Computed values

Task: estimate the PBEsol result for palladium disulfide (P6_3/mmc) (remark: doubtful: it includes the strain energy of another functional's geometry).
Answer: energy of formation 0.03 eV per atom
Experimentally, PdS2 (Pbca) has a formation enthalpy of -18.7 kcal/mol (298 K).

Q: What does PBE give for O7 Sc1 Si2 Y1 (C2)?
A: The lowest optical phonon at the zone centre (negative if imaginary) is 121.5 cm⁻¹.

Task: estimate the r²SCAN result for Nb1 O8 Ti2 W1 (Cm).
Answer: energy of formation -2.85 eV per atom

Task: estimate the PBE result for In2AlP2As (P3m1) (at 1 GPa) (remark: doubtful).
Answer: mean electronic relative permittivity 10.85 and long-wavelength refractive index (mean over directions) 3.293

Q: What does r²SCAN give for Hf2 Nb1 O8 Zr1 (C222)?
A: The volume is 13.8 Å³ per atom.

Q: What does LDA give for Ca1 Hf2 O6 Sr1 (I-42m) ((001)-plane biaxial strain: -1.2%)?
A: The theoretical band gap is 4.11 eV.

Task: estimate the PBE result for ordered Pt2Ge0.5Si0.5 (P-6m2).
Answer: density of states within about 0.2 eV of the Fermi level 0.448 states/eV per atom

Q: What does LAK give for cubic STO ((001)-plane biaxial strain: -1.5%)?
A: The volume is 12.0 Å³ per atom.
In the lab, unstrained SrTiO3 (Pm-3m) shows a volume of 11.91 Å³/atom (diffraction).

Task: estimate the PET-OMAD-S (machine-learned potential) result for Cd2 Ge1 N4 Si1 (P2_1).
Answer: lowest optical phonon at the zone centre (negative if imaginary) 88.81 cm⁻¹

Task: estimate the HSE06@PBE result for AlBNP (P-6m2) (+0.75% biaxial strain in the (0001) plane).
Answer: theoretical smallest direct gap 1.548 eV

Q: What does SevenNet-0 (machine-learned potential) give for NbCo2Pt (P4/mmm)?
A: The elastic constant C44 is 43.11 GPa, the Poisson's ratio (Hill average) is 0.378, the longitudinal speed of sound in a polycrystal is 4.628 km/s, the transverse speed of sound in a polycrystal is 2.053 km/s and the elastic Debye temperature is 288.9 K.

Q: What does PBE give for ordered Ge0.2Si0.8C (I-4m2)?
A: The energy of formation is -0.13 eV per atom.

Q: What does GW (G0W0 from PBE) give for yttrium tantalate (P-4m2) (pressure: 4.5 GPa)?
A: The theoretical smallest direct gap is 4.257 eV.
When YTaO4 (C2/c) at ambient pressure is measured, the optical gap is 5.0 eV (single crystal, absorption edge from Tauc plots of polarized transmittance).

Q: What does PET-OMat-S (machine-learned potential) give for RuNi3Si4 (R3)?
A: The bulk modulus is 199 GPa.

Q: What does MACE-MPA-0 (machine-learned potential) give for strontium gallate (Cc) (remark: without LO-TO splitting)?
A: The top optical phonon is 721 cm⁻¹.

Task: estimate the PBEsol result for Ag2 Co3 Tm1 (P6/mmm).
Answer: density 9.992 g/cm³, mean distance to the nearest neighbour 2.593 Å, lattice constant a 4.986 Å, lattice constant c 4.334 Å and mean distance from the Tm site to its 18 nearest neighbours 3.162 Å

Q: What does r²SCAN give for a 2D sheet of ordered GeS1.5Se0.5 (constrained to the Sn2S3Se lattice) (remark: doubtful)?
A: The electron affinity is 6.18 eV.

Q: What does PBEsol give for Ag2 S3 Sb2 Te3 (Cm) (remark: doubtful)?
A: The density of states within about 0.2 eV of the Fermi level is 0.209 states/eV per atom.

Q: What does PBEsol give for TaNbO5 (Pmn21) (-3% biaxial strain in the (001) plane)?
A: The volume is 13.4 Å³ per atom.

Task: estimate the PBE result for ScAlN2 (Pmn21) (Pm order with 50% unlike pairs).
Answer: theoretical band gap 2.45 eV

Task: estimate the HSE06 result for Hf1 O8 Ti1 Zr2 (P-4m2).
Answer: theoretical band gap 3.79 eV

Task: estimate the PBEsol result for B5 N1 P4 (Cm) (-3% strain applied along the [010] axis).
Answer: longest distance from P to its first shell of neighbours 1.997 Å and mean transverse strain 0.363 %

Task: estimate the PBEsol result for Mn1 O1 Sr1 Te1 (Cmcm).
Answer: density 5.311 g/cm³, mean distance to the nearest neighbour 2.289 Å, lattice constant a 4.433 Å, lattice constant b 19.62 Å, lattice constant c 4.115 Å and mean distance from the Mn site to its 3 nearest neighbours 2.014 Å

Task: estimate the HSE06@PBE result for lanthanum yttrium sulfide (P3m1) (+1% uniaxial deformation along [11-20], cell otherwise fixed).
Answer: theoretical smallest direct gap 3.139 eV
In experiments on unstrained LaYS3 (P21/m), the band gap is 2.0 eV (at an unstated temperature).